When B1 lanthanum bismuthide is calculated with PBEsol (remark: without LO-TO splitting), the maximum zone-center phonon frequency (no LO-TO splitting) is 109 cm-1.
Experimentally, ZnO (P63mc) has a highest zone-centre phonon of 551.7 cm⁻¹ (single crystal, 10 K, inelastic neutron scattering). We ran PBE on body-centered tetragonal zinc oxide (remark: without LO-TO splitting) and found that its maximum zone-center phonon frequency (no LO-TO splitting) is 550 cm-1.
In experiments on Ge0.25Si0.75 (diamond-type random alloy, Fd-3m), the highest zone-centre phonon is 502 cm⁻¹ (film, 300 K, Raman scattering). We ran PBEsol on ordered Ge0.25Si0.75 (P-4m2) (remark: without LO-TO splitting) and found that its maximum zone-center phonon frequency (no LO-TO splitting) is 486 cm-1.
In the lab, HgSe (F-43m) shows a highest zone-centre phonon of 133 cm⁻¹ (90 K, Raman scattering). We ran r2SCAN on zinc-blende HgSe (F-43m) (remark: without LO-TO splitting) and found that its maximum zone-center phonon frequency (no LO-TO splitting) is 115 cm-1.
We ran PBEsol on Ba2OS (R-3m) (-1% biaxial strain in the (0001) plane) (remark: without LO-TO splitting) and found that its maximum zone-center phonon frequency (no LO-TO splitting) is 296 cm-1.
We ran PBE+D3(BJ) on alpha-zirconium nitride iodide (Pmmn) (remark: without LO-TO splitting) and found that its maximum zone-center phonon frequency (no LO-TO splitting) is 628 cm-1.
We ran SevenNet-l3i5 (machine-learned potential) on Sr3Ti2SnO9 (P4/mmm) (remark: without LO-TO splitting) and found that its maximum zone-center phonon frequency (no LO-TO splitting) is 761 cm-1.
When MnFeCoIn (F-43m) is calculated with PET-OMat-S (machine-learned potential) (remark: without LO-TO splitting), the maximum zone-center phonon frequency (no LO-TO splitting) is 239 cm-1.
When Ca2BiNbO6 (I4/m) is calculated with MACE-MPA-0 (machine-learned potential) (remark: without LO-TO splitting), the maximum zone-center phonon frequency (no LO-TO splitting) is 753 cm-1.
We ran PET-MAD-S 1.6 (machine-learned potential) on ordered Mg0.25Cd0.5Zn0.25S (P3m1) (remark: without LO-TO splitting) and found that its maximum zone-center phonon frequency (no LO-TO splitting) is 382 cm-1.
We ran LDA on ordered Ga0.5Al0.5Sb (P-4m2) (+3% uniaxial strain along [110]) (remark: without LO-TO splitting) and found that its maximum zone-center phonon frequency (no LO-TO splitting) is 328 cm-1.
We ran PET-OMAD-S (machine-learned potential) on Ga2Al5As5Sb2 (R3m) (remark: without LO-TO splitting) and found that its maximum zone-center phonon frequency (no LO-TO splitting) is 366 cm-1.
When a sheet of GaSBr is calculated with r2SCAN (remark: without LO-TO splitting), the maximum zone-center phonon frequency (no LO-TO splitting) is 360 cm-1.
We ran PBEsol on ordered Sn0.5Si0.5C (P6_3mc) (on the lattice of PbSiC2) (remark: without LO-TO splitting) and found that its maximum zone-center phonon frequency (no LO-TO splitting) is 810 cm-1.
When cubic perovskite cesium magnesium fluoride is calculated with r2SCAN (remark: without LO-TO splitting), the maximum zone-center phonon frequency (no LO-TO splitting) is 303 cm-1.
When BiSb6 (C2/m) is calculated with MACE-MPA-0 (machine-learned potential) (remark: without LO-TO splitting), the maximum zone-center phonon frequency (no LO-TO splitting) is 124 cm-1.
In experiments on Si0.5Ge0.5 (diamond-type random alloy, Fd-3m), the highest zone-centre phonon is 490 cm⁻¹ (film, 300 K, Raman scattering). We ran revPBE on 2H-Si0.5Ge0.5 (remark: without LO-TO splitting) and found that its maximum zone-center phonon frequency (no LO-TO splitting) is 395 cm-1.
We ran PET-OMAD-S (machine-learned potential) on Ta2MoSi6 (C222) (remark: without LO-TO splitting) and found that its maximum zone-center phonon frequency (no LO-TO splitting) is 411 cm-1.
We ran PET-MAD-S 1.6+D3(BJ) (machine-learned potential) on ScGaAlN3 (I4mm) (remark: without LO-TO splitting) and found that its maximum zone-center phonon frequency (no LO-TO splitting) is 752 cm-1.
We ran PBE on TaTiSi2 (Cmmm) (remark: without LO-TO splitting) and found that its maximum zone-center phonon frequency (no LO-TO splitting) is 374 cm-1.
When a nanosheet of TaWS4 (+4.5% biaxial strain in its plane) is calculated with r2SCAN (remark: without LO-TO splitting), the maximum zone-center phonon frequency (no LO-TO splitting) is 395 cm-1.
We ran PET-MAD-S 1.6 (machine-learned potential) on TiW (Cmmm) (+1.2% shear strain between [010] and [100]) (remark: without LO-TO splitting) and found that its maximum zone-center phonon frequency (no LO-TO splitting) is 226 cm-1.
When TiNiSi2 (P4/mmm) (-1.5% biaxial strain in the (001) plane) is calculated with PET-OMat-S (machine-learned potential) (remark: without LO-TO splitting), the maximum zone-center phonon frequency (no LO-TO splitting) is 395 cm-1.
When Zn2GaSc3O8 (R-3m) (on the lattice of Zn2GaAl3O8) is calculated with PBEsol (remark: without LO-TO splitting), the maximum zone-center phonon frequency (no LO-TO splitting) is 798 cm-1.
When Ru2PtNi (P-6m2) is calculated with PET-OMat-S (machine-learned potential) (remark: without LO-TO splitting), the maximum zone-center phonon frequency (no LO-TO splitting) is 254 cm-1.
We ran LDA on CuAu-ordered In0.5Ga0.5Sb (+1% biaxial strain in the (001) plane) (remark: without LO-TO splitting) and found that its maximum zone-center phonon frequency (no LO-TO splitting) is 200 cm-1.
When SbPbBiO6 (P312) is calculated with PBE (remark: without LO-TO splitting), the maximum zone-center phonon frequency (no LO-TO splitting) is 557 cm-1.
We ran PET-OMat-S (machine-learned potential) on Hf2Zr3Ga (P-6m2) (remark: without LO-TO splitting) and found that its maximum zone-center phonon frequency (no LO-TO splitting) is 206 cm-1.
We ran LDA on ordered HgSe0.5S0.5 (P-4m2) (-1.2% biaxial strain in the (100) plane) (remark: without LO-TO splitting) and found that its maximum zone-center phonon frequency (no LO-TO splitting) is 243 cm-1.
When ScBi2TiO6 (R3) is calculated with SevenNet-l3i5 (machine-learned potential) (remark: without LO-TO splitting), the maximum zone-center phonon frequency (no LO-TO splitting) is 556 cm-1.
We ran PBEsol on a nanosheet of molybdenum disulphide (MoS2) (+1% biaxial strain in its plane) (remark: without LO-TO splitting) and found that its maximum zone-center phonon frequency (no LO-TO splitting) is 468 cm-1.
When ordered In0.6Ga0.4P0.6As0.4 (R3m) (at 4 GPa) is calculated with PBEsol (remark: without LO-TO splitting), the maximum zone-center phonon frequency (no LO-TO splitting) is 357 cm-1.